DFT results

Compound & Space group & Case & Method & Calculated electronic band gap [eV] & experimental value \\
\hline
cubic trilithium antimonide & No. 225 & - & GW (G₀W₀@LDA) & 1.37 & band gap = 1.25 eV (β) \\
rhombohedral CoNiSi$_4$ & No. 166 & - & LDA & 0.00 & - \\
cubic yttrium dialuminide & No. 227 & - & PBEsol & 0.00 & band gap = 0 eV (a metal, no gap) \\
B1 strontium monoselenide & - & - & HSE06 & 3.42 & band gap = 3.81 eV (NaCl type, single crystal, 2 K, indirect, X conduction band to Γ valence band) \\
CaF2 & Fm-3m & -3% biaxial strain in the (001) plane & HSE06 & 9.60 & unstrained CaF2 (Fm-3m): band gap = 12.0 eV (298 K) \\
CdCu2S2 & I4/mmm & - & r2SCAN & 0.00 & - \\
zinc blende beryllium selenide & No. 216 & -2.25% biaxial strain in the (001) plane & PBE & 2.37 & unstrained BeSe (F-43m): band gap = 4.0 eV \\
tetragonal Pt$_2$GeSi & No. 123 & - & PBEsol & 0.00 & - \\
tetragonal Ti$_2$TaAl$_5$ & No. 123 & - & PBE & 0.00 & - \\
cubic barium lithium fluoride & No. 221 & +3% uniaxial strain along [001] & GW (G₀W₀@PBE) & 9.66 & unstrained LiBaF3 (Pm-3m): optical gap = 10.08 eV (single crystal, VUV absorption edge) \\
tetragonal perovskite lead titanium oxide & - & - & GLLB-SC & 3.13 & - \\
cubic Li$_2$AgPb & No. 216 & - & WC & 0.00 & - \\
inverse perovskite Ti$_3$InC & - & - & PBEsol & 0.00 & - \\
rock salt silver(I) chloride & - & at 6 GPa & GW (G₀W₀@PBE) & 2.06 & AgCl (Fm-3m) at ambient pressure: band gap = 3.25 eV \\
trigonal CdSb$_2$O$_6$ & No. 162 & on the lattice of PbSb2O6 & HSE06@PBE & 2.91 & CdSb2O6 (P-31m): optical gap = 3.48 eV (at an unstated temperature, from a diffuse-reflectance Tauc plot, on a powder) \\
2H-zinc(II) sulfide & - & -1% biaxial strain in the (11-20) plane & HSE06@PBE & 3.53 & unstrained ZnS (2H, P63mc): band gap = 3.91 eV (2 K, gap at Gamma) \\
tetragonal titanium diantimonide & No. 140 & +1% biaxial strain in the (001) plane & WC & 0.00 & - \\
cubic diberyllium carbide & No. 225 & - & GW (G₀W₀@PBE) & 1.95 & - \\
cubic KNa$_2$Sb & No. 225 & at 6 GPa & PBE0@PBE & 2.78 & KNa2Sb (cubic, AlCu2Mn type, Fm-3m): band gap = 1.0 eV (p-type) \\
tetragonal TiPd$_2$ & No. 139 & - & PBEsol & 0.00 & - \\
tetragonal NbCu & No. 141 & - & PBEsol & 0.00 & - \\
cubic Ba$_2$RuTaO$_6$ & No. 225 & - & LDA & 0.00 & - \\
hcp zinc metal & No. 194 & -2.4% biaxial strain in the (0001) plane & PBEsol+D3(BJ) & 0.00 & unstrained Zn (P63/mmc): band gap = 0 eV (a metal, no gap) \\
NbCu2Ir & P4/mmm & - & PBE & 0.00 & - \\